Computed values

crystal & symmetry & case & functional & remark & result & measured \\
\hline
Cu$_2$PbS$_2$Se & No. 44 & - & PET-MAD-S 1.6 (machine-learned potential) & - & mean atomic volume 22.1 Å³ per atom & - \\
L12 MnPt$_3$ & No. 221 & +1% equibiaxial strain in (111) & LDA (VWN) & - & D(E) averaged from about 0.2 eV below to about 0.2 eV above E$_F$ 0.880 states/eV per atom; Fermi-surface average of v$_F$ 3.800 10⁵ m/s; electron spin polarization in an energy window around E$_F$ 28.87 %; maximum spin magnetic moment on a single atom 3.722 μB & unstrained MnPt3 (Cu3Au type, Pm-3m): ordered moment 3.64 μB (for Mn, ordered state) \\
MnCo4Ga3 & R-3m & -1.2% biaxial strain in the (0001) plane & PBEsol & without LO-TO splitting & highest-frequency Γ mode without LO–TO splitting 283 cm^-1 & - \\
Au$_2$PdIn & No. 119 & - & r2SCAN+rVV10 & - & mean atomic volume 17.2 Å³ per atom & - \\
wurtzite-derived Mg$_2$PN$_3$ & - & - & PBEsol & - & mean atomic volume 10.8 Å³ per atom & volume 10.87 Å³/atom (diffraction) \\
IrPtAl$_2$ & No. 67 & - & BEEF-vdW & - & D(E) averaged from about 0.2 eV below to about 0.2 eV above E$_F$ 0.468 states/eV per atom & - \\
Ba$_2$TlTaO$_6$ & No. 225 & +1.6% strain applied along the [001] axis & PBEsol & without LO-TO splitting & highest-frequency Γ mode without LO–TO splitting 796 cm^-1 & - \\
hafnia (HfO$_2$) & No. 29 & +2% equibiaxial strain in (100) & PET-OMAD-S (machine-learned potential) & - & direction-averaged lattice contribution to the thermal conductivity at 300 K 7.989 W/m·K; directionally averaged lattice thermal conductivity at 300 K without isotope scattering 8.006 W/m·K & unstrained HfO2 (monoclinic, P21/c): thermal conductivity 1.14 W/(m K) \\
ZrSn$_2$S$_5$Se & No. 156 & +0.8% equibiaxial strain in (0001) & r2SCAN+D3(BJ) & - & ε$_⊥$ (normal to the (0001) plane) -0.529 % & - \\
BaCaS2 & R-3m & on the lattice of SrCaS2 & vdW-DF-cx & - & calculated E$_g$ (direct) 2.203 eV & - \\
TaMnIrRh & No. 47 & - & HSE06 & doubtful: it relaxed to a cell whose proportions differ from the given one's by over 8% & calculated bandgap energy 0.00 eV & - \\
Be$_5$Sc & No. 191 & - & PBEsol & - & ΔE$_f$ -0.20 eV atom⁻¹ & - \\
tellurium dioxide (TeO$_2$) & No. 5 & - & PET-OMat-S (machine-learned potential) & - & mean atomic volume 16.6 Å³ per atom & TeO2 (P41212): volume 14.66 Å³/atom (diffraction) \\
Ga$_3$Al$_3$P$_4$As$_2$ & No. 25 & - & AM05 & doubtful: it includes the strain energy of another functional's geometry & ΔE$_f$ -0.43 eV atom⁻¹ & - \\
Cu$_2$GaBTe$_4$ & No. 82 & +0.5% strain applied along the [100] axis & TASK & - & calculated bandgap energy 1.30 eV & - \\
In$_4$NAs$_3$ & No. 156 & - & r2SCAN & - & density 5.787 g/cm^3; avg. NN distance r$_{NN}$ 2.460 Å; a 4.127 Å; unit-cell edge length c 13.58 Å; As-site bond length averaged over the 4 nearest neighbours 2.599 Å & - \\